First-principles data

r2SCAN run on hexagonal close-packed iridium, at p = 15 GPa finished: N(E) within ~0.2 eV of EF = 1.079 states/eV per atom
PBEsol run on Ga4PbSi [R3m], under uniaxial strain of +2% in the [0001] direction finished: N(E) within ~0.2 eV of EF = 0.428 states/eV per atom, E_strained − E_unstrained = 0.658 meV per atom, stress along the uniaxial loading direction (positive for tension) = 0.604 GPa
PBE run on MnCu5 [P2/m], +0.75% uniaxial strain along [001] finished: N(E) within ~0.2 eV of EF = 0.460 states/eV per atom, spin polarization near the Fermi level = -33.62 %, maximum spin magnetic moment on a single atom = 3.376 μ_B, E_strained − E_unstrained = 0.306 meV per atom, stress along the uniaxial loading direction (positive for tension) = 1.420 GPa
PBEsol run on HfNbTi2Si4 [Pmmm], at p = 7.5 GPa finished: mean atomic volume = 14 Å3/atom
PET-OMAD-S (machine-learned potential) run on HfZrO4 [P-4m2], +1.2% biaxial strain in the (001) plane finished: E_strained − E_unstrained = 5.358 meV per atom, mean biaxial stress (tension positive) = 6.441 GPa
PBEsol run on GdAg2Si2 [I4/mmm] finished: mean atomic volume = 18 Å3/atom
PBEsol run on AuAgSn8 [C222], +0.75% biaxial strain parallel to (001) finished: lattice parameter a = 6.554 angstrom, b lattice parameter = 11.77 angstrom, cell length c = 6.501 angstrom, theoretical density = 8.306 g cm⁻³, mean nearest-neighbour distance = 2.862 angstrom, shortest Ag–neighbor distance in the first coordination shell = 2.866 angstrom
PBEsol run on Bh CoPt, at p = 8 GPa finished: magnetic moment = 1.1 Bohr magnetons per atom [expt.: CoPt (CuAu type, P4/mmm) at ambient pressure: saturation moment per atom 1 μB (0 K, ordered state)]
AM05+SOC run on yttrium [R-3m], at p = 6 GPa finished: calculated energy band gap = 0.0 eV [expt.: Y (phase not stated) at ambient pressure: band gap 0 eV (metallic, no gap)]
SevenNet-l3i5 (machine-learned potential) run on PtPdGe [P-62m] finished: frequency of the lowest Γ-point optical mode (negative values denote imaginary frequencies) = 50.42 cm-1
BLYP run on Ag2GaVTe4 [I-4] finished: calculated energy band gap = 0.3 eV
PET-OMat-S (machine-learned potential) run on Sr4As3 [I-43d] finished: VRH shear modulus G = 16.96 GPa, aggregate Young's modulus Y (VRH) = 43.62 GPa, elastic tensor component C11 = 71.18 GPa, elastic tensor component C12 = 15.43 GPa, elastic tensor component C44 = 12.01 GPa
PET-OMat-S (machine-learned potential) run on Ti3Ni3Al2 [Pm], under uniaxial strain of +1% in the [001] direction finished: E_strained − E_unstrained = 0.669 meV per atom, stress along the uniaxial loading direction (positive for tension) = 1.441 GPa
PBE run on Ru [Im-3m] finished: mean atomic volume = 14 Å3/atom [expt.: Ru (P63/mmc): volume 13.57 Å³/atom (diffraction)]
LDA run on ordered W0.5Mo0.5STe [Cm], +0.75% biaxial strain parallel to (100) finished: electron effective mass m* = 0.52 m₀
PBEsol run on NiAg3In8 [C2], under uniaxial strain of +0.5% in the [001] direction (remark: doubtful) finished: N(E) within ~0.4 eV of EF = 0.376 states/eV per atom
PBEsol run on ordered LiTa0.5Nb0.5O3 [R3], under uniaxial strain of -1.5% in the [11-20] direction finished: average lateral strain = 0.345 %
PBE run on spinel zirconium(IV) nitride (remark: without LO-TO splitting) finished: highest Γ-point phonon frequency = 760 cm-1
LDA run on WHfV2O8 [Cmmm] finished: mean atomic volume = 11 Å3/atom
LAK run on GaAlO3 [R3c] finished: electron effective mass m* = 0.34 m₀
PET-MAD-S 1.6 (machine-learned potential) run on rock-salt LaTe [Fm-3m] finished: formation energy from the elements = -1.8 eV/atom [expt.: formation enthalpy -279.2 kJ/mol (298 K, Knudsen effusion mass spectrometry)]
GW (G₀W₀@PBE) run on ZrSnSe4 [P-3m1], +2% biaxial strain in the (0001) plane finished: calculated energy band gap = 0.9 eV
PET-OMAD-S (machine-learned potential) run on ordered Ga0.2In0.8As [Imm2], at p = 0.5 GPa finished: mean atomic volume = 27 Å3/atom
PBE run on ZrTaC [R3m], lattice parameters set to TiTaC values finished: N(E) within ~0.2 eV of EF = 0.583 states/eV per atom, average band velocity magnitude at EF = 4.336 10⁵ m/s
r2SCAN run on iron monosilicide [P63/mmc], optimized from the NiAs prototype finished: N(E) within ~0.2 eV of EF = 0.871 states/eV per atom, average band velocity magnitude at EF = 3.857 10⁵ m/s
PBEsol run on LaLuAl2O6 [R32], under uniaxial strain of +2% in the [0001] direction finished: lattice parameter a = 5.278 angstrom, cell length c = 13.08 angstrom, theoretical density = 7.322 g cm⁻³, mean nearest-neighbour distance = 1.981 angstrom, shortest Lu–neighbor distance in the first coordination shell = 2.219 angstrom, largest Lu–ligand distance in the first coordination shell = 2.219 angstrom
MACE-MPA-0 (machine-learned potential) run on YSc2Al2N5 [R3m] finished: VRH shear modulus G = 122.6 GPa, aggregate Young's modulus Y (VRH) = 306.1 GPa, elastic tensor component C11 = 383.2 GPa, elastic tensor component C12 = 139.7 GPa, elastic tensor component C13 = 85.44 GPa, elastic tensor component C33 = 437.1 GPa
r2SCAN run on CdAl2SnO6 [P-6m2] finished: formation energy from the elements = -1.8 eV/atom
PBE run on GaHfTaO6 [P42nm], at p = 7.5 GPa finished: electron effective mass m* = 0.80 m₀
WC run on GdPd2P2 [I4/mmm], lattice parameters set to CaPd2P2 values finished: magnetic moment = 1.4 Bohr magnetons per atom
r2SCAN run on Ti3V3Al2C4 [P3m1], lattice parameters set to Ti3Ta3Al2C4 values finished: N(E) within ~0.4 eV of EF = 0.471 states/eV per atom
LDA run on CuPt-ordered In0.5Ga0.5As, -1% biaxial strain parallel to (0001) finished: calculated energy band gap = 0.0 eV [expt.: In0.5Ga0.5As (alloy): band gap 0.8 eV (polycrystal, 100 K, direct, n = 5e16 to 2.5e18 cm-3, photoconductivity)]